HSEsol predicts that Ga4SnS4 (space group Pa-3) has a clamped-ion dielectric permittivity ε(∞) of 7.33, a frequency of the softest optical mode at the Brillouin-zone center of 56 cm^-1 and a highest zone-centre phonon wavenumber with the longitudinal-optical (LO) correction of 375 cm^-1.
DFT (r2SCAN) gives the (100) surface of Rb2Sn2O3 (space group P42/nnm) a valence band maximum below the vacuum level of 2.72 eV.
r2SCAN+rVV10 gives Pd2Pb5Te2 (space group R-3m) a ρ of 9.74 g/cm^3, an energy above the convex hull of competing phases of 132 meV/atom, a cohesive energy (E_coh) of 3.47 eV/atom and a N(E_F) of 0.42 per eV per atom.
r2SCAN+rVV10 predicts that the (001) surface of OsTe3 (space group Pnnm) has a surface energy σ of 0.66 J/m2.
HSE06 with spin-orbit coupling where it matters, over all directions predicts that PbSn2PoTe2 (space group Pnma) has a conduction-band effective mass of 0.20 m_e.
Boltzmann equation in r2SCAN gives Si5C6 (space group R-3c) (temperature: 300) an isotropic average of the lattice thermal conductivity at 300 K at the r2SCAN level of 139.5 W m⁻¹ K⁻¹, a lowest directional κ_L at 300 K (r2SCAN, phonon BTE) of 139.49 W m⁻¹ K⁻¹, an anisotropy factor κ_lat(max)/κ_lat(min) at T = 300 K from the BTE with the r2SCAN meta-GGA of 1.00, an average frequency-normalised phonon linewidth at 300 K (Boltzmann transport, r2SCAN) of 0.18 % and a r2SCAN BTE coherent share of κ_lat at 300 K of 0.63 %.
DFT (r2SCAN) predicts that the (110) surface of TiNbRu2 (space group Fm-3m) has an electron work function of 4.46 eV.
r2SCAN+rVV10 predicts that Li3ScAt6 (space group C2/m) has a total magnetic moment per atom of 0.00 μ_B/atom.
DFT (r2SCAN) gives Po2Te (space group P-3m1) a compression modulus of 19 GPa.
DFT (r2SCAN) gives the (110) surface of Rh2B (space group P42/mnm) an electron work function of 4.43 eV.
scattering in proportion to the density of states in r2SCAN with spin-orbit coupling gives cubic perovskite CsCdBr3 (space group Pm-3m) (temperature: 600, doping: 21) a p-type Seebeck coefficient S (p = 10²¹ cm⁻³, T = 600 K, τ⁻¹ ∝ DOS) of 89 uV/K.
r2SCAN+rVV10 gives Ru2VIn (space group Fm-3m) (temperature: 300) a four-phonon contribution to the total scattering rate of heat-carrying phonons at 300 K (BTE, r2SCAN) of 4.0 %, a phonon MFP at 50% of cumulative κ_L at 300 K from the Boltzmann transport equation with r2SCAN of 32.7 nm and a κ_L enhancement of the isotopically pure crystal over natural abundance at 300 K in r2SCAN with van der Waals interactions of 3.6 %.
DFT (PBEsol) gives La4As3 (space group I-43d) an electron-phonon-coupling-weighted log-average phonon energy of 11.3 meV, an intrinsic London penetration depth of 116 nm, a ξ_clean of 38 nm, a spread of SC gap Δ(k) over the FS of 18 % and a product λ⟨ω²⟩ of EPC constant and mean square phonon frequency of 128 meV².
hybrid DFT (HSE06) gives BeSn2O5 (space group Cmcm) an average volume per atom of 11.6 Å3/atom.
hybrid DFT (HSE06) predicts that Pt2GeP2S (space group Pca21) has a κ_ph(300 K) along a from HSE06 Boltzmann transport calculations of 37.97 W m⁻¹ K⁻¹, a lattice thermal conductivity along the b axis at 300 K from the Boltzmann transport equation with HSE06 of 32.32 W m⁻¹ K⁻¹, a HSE06 lattice thermal conductivity κ_lat in the c direction at 300 K from the phonon Boltzmann equation of 41.15 W m⁻¹ K⁻¹, a HSE06 BTE mean free path Λ_50 at 50% thermal conductivity accumulation at 300 K of 273.3 nm, a mean phonon thermal conductivity κ_ph at 300 K for isotopically pure material (Boltzmann transport, HSE06) of 38.53 W m⁻¹ K⁻¹ and a 4-phonon scattering normalised by total scattering for heat-transporting modes at 300 K (phonon Boltzmann equation, HSE06 hybrid DFT) of 2.4 %.
In experiments on Sb2Te2Se (R-3m), the band gap is 0.34 eV (296 K, optical transmission). hybrid DFT (HSE06) predicts that tetradymite-type Sb2Te2Se has a calculated minimum direct band gap of 0.36 eV.
DFT (r2SCAN) gives GdLu3O6 (space group Pm) an E_form of -3.79 eV/atom.
DFT (r2SCAN) predicts that IrGaSi6 (space group R-3m) has an average volume per atom of 18.6 Å3/atom.
DFT (r2SCAN) gives the (110) surface of Sr4Ga10Ge13 (space group I-43m) a surface energy σ of 0.79 J/m2.
DFT (r2SCAN) predicts that AgCu2Cd2V3O12 (space group I41/a) (temperature: 300) (remark: without scattering by spins) has a κ_L along the highest-κ direction at 300 K (r2SCAN, BTE) of 1.26 W m⁻¹ K⁻¹, an isotopically pure average lattice thermal conductivity at 300 K (r2SCAN, BTE) of 1.14 W m⁻¹ K⁻¹, a lattice thermal conductivity κ_a at 300 K from r2SCAN BTE calculations of 1.26 W m⁻¹ K⁻¹, a r2SCAN lattice thermal conductivity κ_L in the b direction at 300 K from the phonon Boltzmann equation of 1.26 W m⁻¹ K⁻¹ and a phonon thermal conductivity along the c axis at 300 K from r2SCAN Boltzmann transport calculations of 0.90 W m⁻¹ K⁻¹.
DFT (r2SCAN) predicts that Ti2AlC (space group P4/nmm) has an electrical resistivity of a square nanowire 8 nm wide at 300 K (r2SCAN, with any SOC correction) of 35.5 micro-ohm cm, an electron transport relaxation time τ_tr at 300 K (Drude model, r2SCAN, incl. any SOC correction) of 15.4 fs, a resistivity due to phonon scattering at 77 K, calculated with Ziman's formula of 2.87 micro-ohm cm, an ω_p (r2SCAN + SOC correction, if any) of 3.28 eV, a (1/ρ)(dρ/dT) of the phonon-limited resistivity at 300 K in r2SCAN with any SOC correction of 0.429 % per K and a ratio of worst-direction to best-direction resistivity in r2SCAN, after any SOC correction of 5.33.
DFT (r2SCAN) gives Na2PtAl3O6 (space group R-3m) a ρ of 5.96 g/cm^3, an energy above the convex hull of competing phases of 27 meV/atom, a cohesive energy (E_coh) of 5.56 eV/atom and a N(E_F) of 0.04 per eV per atom.
DFT (r2SCAN) predicts that ordered Ga2Te1.75Se1.25 (space group P1) has an ε_∞ (r2SCAN) of 8.35.
Experimentally, Ta2C (hexagonal) has a density of 15.1 g/cm³ (298 K) and a cohesive energy of 8.58 eV per atom (atomization energy from thermochemical data at 298 K). DFT (r2SCAN) predicts that Ta2C (space group Pnnm) has a ρ of 15.02 g/cm^3, an energy above the convex hull of competing phases of 44 meV/atom, a cohesive energy (E_coh) of 8.50 eV/atom and a N(E_F) of 0.23 per eV per atom.